Calculated properties

Formula	Symmetry	System	observed	Functional	Result
GaN	-	-	volume 11.52 Å³/atom (diffraction)	LDA	volume 11.1 Å³/atom
ordered Al0.2Sc0.8N	I4/m, tetragonal	+0.75% uniaxial deformation along [001]	-	PBEsol	computed smallest direct gap 1.081 eV